Within mBJ, Ga₅PAs₄ (space group I4̄) (+1.5% biaxial strain in the (001) plane) is found to have a calculated band-gap energy of 1.27 eV. As measured, unstrained GaP0.2As0.8 (alloy, F-43m) has a band gap of 1.65 eV (300 K, direct, electroreflectance).

Ge₈SSe₇ (space group Pm) (+1.2% biaxial strain in the (001) plane) was studied in HSE06@PBE, where its calculated lowest direct band-gap energy E_dir equals 1.581 eV.

Within DFT (r2SCAN), TiSO5 (space group Pnma) is found to have an E_f of -2.22 eV atom⁻¹. In the lab, TiSO5 (phase not stated) shows a formation enthalpy of -1637 kJ/mol (298 K).

Within WC, Cu (space group Fm3̄m) (remark: doubtful) is found to have a B_0 of 176 GPa. As measured, Cu (Fm-3m) has a bulk modulus of 139 GPa (single crystal, from elastic constants).

Within PBE+D3(BJ), SnPtS₂Se₂ (space group P2/m) is found to have a calculated band-gap energy of 0.28 eV.

AgVO₃ (space group Fd3̄m) was studied in r²SCAN+D3(BJ), where its V/N equals 11.9 Å^3/atom. When AgVO3 (C2/c) is measured, the volume is 14.08 Å³/atom (diffraction).

Within MEAM (force field), omega-phase Ti (+2% biaxial strain in the (10-10) plane) (remark: without LO-TO splitting) is found to have an ω_max(Γ) of 205 1/cm.

Within revPBE, Mg₂AuAg (space group Fm3̄m) (+3% biaxial strain in the (111) plane, other dimensions held) is found to have a DOS within ~0.2 eV of E_F of 0.291 states/eV per atom, a ⟨v_F⟩ of 12.43 10⁵ m/s and a direction-averaged in-plane stress σ_ip (positive for tension) of 4.574 GPa.

rhombohedral Ba₂BiTaO₆ (-2% biaxial strain in the (0001) plane) was studied in vdW-DF2, where its effective mass of electrons equals 0.48 m0.

W₃MoSe₈ (space group Pmm2) was studied in DFT (PBE), where its hole eff. mass (directional harmonic avg.) equals 0.833 m0.

Within PBE+D3(BJ), ReMoS₂Te₂ (space group P3m1) (+0.8% biaxial strain in the (0001) plane) is found to have a DOS within ~0.2 eV of E_F of 0.445 states/eV per atom, an E(ε) − E(0) of 1.319 meV per atom and a direction-averaged in-plane stress σ_ip (positive for tension) of 1.317 GPa.

Within mBJ, matlockite-type BaFI (space group P4/nmm) (+1.6% uniaxial strain along [100], other dimensions held) (remark: doubtful) is found to have a hole eff. mass (directional harmonic avg.) of 1.216 m0.